Calculated properties

In$_2$GaP$_3$ (I$\bar{4}$m2) was studied in PBEsol (remark: without LO-TO splitting), where its top optical phonon equals 342 cm-1.
LiSb$_3$O$_8$ (P2$_1$/c) (at p = 6 GPa) was studied in PBEsol, where its volume equals 11 Å³/atom. In the lab, LiSb3O8 (P21/c) at ambient pressure shows a volume of 11.20 Å³/atom (diffraction).
Within PBEsol, Ta (Im-3m) (+1.5% biaxial strain in the (001) plane, other dimensions held) is found to have a density of states within about 0.2 eV of the Fermi level of 1.350 states/eV per atom, a mean Fermi velocity of 5.899 10⁵ m/s and a mean in-plane stress, positive in tension of 6.260 GPa.
Within GFN1-xTB (tight binding), InGa$_2$P$_3$ (C222) is found to have a volume of 23 Å³/atom.
Within HSE06, VCuCl$_2$F (C2/m) (at p = 4.5 GPa) is found to have a largest spin moment on one atom of 2.621 μB.
Within r2SCAN, Na$_3$SbSeS$_3$ (R3m) is found to have a lattice constant a of 10.08 Å, a lattice constant c of 6.560 Å, a density of 3.159 g/cm³, a mean distance to the nearest neighbour of 2.577 Å, a shortest distance from S to its first shell of neighbours of 2.341 Å and a longest distance from S to its first shell of neighbours of 2.341 Å.
Within MACE-MPA-0+D3(BJ) (machine-learned potential), Bi$_2$FeAlO$_6$ (R3) (strained +4.5% in shear between [1$\bar{1}$00] and [0001]) is found to have an energy relative to the unstrained cell of 3.678 meV/atom and a shear stress of 2.141 GPa.
Within r2SCAN, TaW$_2$N$_3$ (R32) (+3% (0001) biaxial strain, out-of-plane dimension fixed) is found to have a density of states within about 0.2 eV of the Fermi level of 0.489 states/eV per atom, an energy relative to the unstrained cell of 45.91 meV/atom and a mean in-plane stress, positive in tension of 22.07 GPa.
B$_2$NAs (P$\bar{4}$m2) ([001] axis strained uniaxially by -0.5%) was studied in WC, where its energy relative to the unstrained cell equals 0.282 meV/atom and its uniaxial stress, positive in tension equals -1.923 GPa.
CdZnTe$_2$ (P$\bar{4}$m2) was studied in PW91, where its hole mass (harmonic mean over directions) equals 0.153 m_e.
Ge2SnN4 (R3m) was studied in PBEsol (remark: doubtful), where its hole mass (harmonic mean over directions) equals 0.867 m_e.
Sr$_2$ZrSnO$_6$ (P4/mmm) was studied in PBEsol, where its density equals 5.845 g/cm³, its mean distance to the nearest neighbour equals 2.207 Å, its lattice constant a equals 5.768 Å, its lattice constant c equals 4.108 Å and its mean distance from the Zr site to its 6 nearest neighbours equals 2.052 Å.
Within r2SCAN, C3Si5 (Pm) is found to have a density of 2.937 g/cm³, a mean distance to the nearest neighbour of 1.835 Å, a lattice constant a of 4.698 Å, a lattice constant b of 3.176 Å, a lattice constant c of 6.687 Å and a β of the conventional cell of 90.45 °.
In$_4$Al$_2$P$_3$As$_3$ (P3m1) was studied in SevenNet-l3i5 (machine-learned potential) (remark: without LO-TO splitting), where its top optical phonon equals 392 cm-1.
Within LDA, TaSiC$_2$ (P6$_3$mc) is found to have a volume of 12 Å³/atom.
Within r2SCAN, rock-salt MgO (at p = 10 GPa) is found to have a static permittivity of 8. In the lab, MgO (Fm-3m) at ambient pressure shows a static permittivity of 9.65 (298 K, dielectric measurement).
Within r2SCAN, TiCo$_2$Al (P4/mmm) is found to have a density of states within about 0.2 eV of the Fermi level of 0.305 states/eV per atom, a mean Fermi velocity of 4.402 10⁵ m/s, a spin polarisation near the Fermi level of 94.57 % and a largest spin moment on one atom of 0.883 μB. Measurements on TiCo2Al (Fm-3m) find an ordered moment of 0.35 μB (for Co).
ε-Fe ([11$\bar{2}$0] axis strained uniaxially by +3%) was studied in PBE (remark: doubtful), where its volume equals 10 Å³/atom. As measured, unstrained Fe (Im-3m) has a volume of 11.73 Å³/atom (diffraction).
LiAgB$_2$C$_2$ (P$\bar{3}$m1) was studied in PBE, where its volume equals 9 Å³/atom.
Within HSE06@PBE, Y4HfZrO10 (Amm2) is found to have a calculated smallest direct gap of 5.974 eV.
Within PBE+SOC, IrCuAl (C2/m) (at p = 8 GPa) is found to have a density of states within about 0.2 eV of the Fermi level of 0.508 states/eV per atom.
Within PBEsol, CsRbSnClI5 (Imm2) is found to have an energy of formation of -1.2 eV/atom.
Ti$_2$PdZn (P4/mmm) was studied in PBEsol (remark: without LO-TO splitting), where its top optical phonon equals 256 cm-1.
Within PBEsol, PbZrO$_3$ (I4/m) is found to have a volume of 17 Å³/atom. When PbZrO3 (Pbam) is measured, the volume is 14.25 Å³/atom (300 K, diffraction).